Simulation summary

TiSiO4 (titanium orthosilicate) [No. 216]
functional: SCAN
remark: doubtful
hole mass (harmonic mean over directions): 1.671 m_e

ScAu2FeO4 (scandium gold iron oxide) [No. 12], (001) in-plane biaxial strain of +1%, no out-of-plane cell relaxation
functional: PBE0
net moment: 0.00 μB per atom

RbI [P63/mmc], at 1 GPa, started as P63/mmc
functional: DFT-PBE
elastic constant C33: 23.89 GPa
elastic constant C44: 9.60 GPa

CaF2 (calcium difluoride) [No. 62], under an applied pressure of 2.5 GPa
functional: PBEsol+D3(BJ)
volume: 11.6 Å³ per atom
measured: CaF2 (Fm-3m) at ambient pressure: volume = 13.50 Å³/atom (100 K, diffraction)

ordered W0.5Mo0.5SSe, ultrathin sheet, ε_biax = +1.6% in plane
functional: DFT-HSE06
electron affinity: 3.88 eV

Pt3VBSi3 [No. 176]
functional: DFT-PBE
lattice constant a: 8.049 Å
lattice constant c: 4.011 Å

SrPbCl4 (strontium lead chloride) [No. 166]
functional: DFT-PBE
theoretical band gap: 4.15 eV

ordered AlP0.5As0.5 [No. 156], biaxial ε_∥ = +1%, (0001) plane
functional: MACE-MPA-0 (machine-learned potential)
remark: without LO-TO splitting
top optical phonon: 376 cm⁻¹

ilmenite-type MnNiO3
functional: DFT-PBEsol
net moment: 0.20 μB per atom
measured: saturation moment per atom = 0.088 μB (298 K, room temperature, not ground state)

ordered Si0.5Ge0.5 [No. 11], biaxial ε_∥ = +1.2%, (001) plane
functional: B3LYP
theoretical smallest direct gap: 1.883 eV

Cu3PSb [No. 187]
functional: DFT-PBEsol
lattice constant a: 3.988 Å
lattice constant c: 6.692 Å
density: 6.185 g/cm³
mean distance to the nearest neighbour: 2.269 Å
shortest distance from P to its first shell of neighbours: 2.149 Å
longest distance from P to its first shell of neighbours: 2.303 Å

intermetallic NbCo2Ga [No. 123]
functional: PET-OMat-S (machine-learned potential)
shear modulus (Hill average): 73.20 GPa
Young's modulus (Hill average): 194.1 GPa
elastic constant C11: 266.0 GPa
elastic constant C12: 139.5 GPa
elastic constant C13: 152.2 GPa
elastic constant C33: 248.7 GPa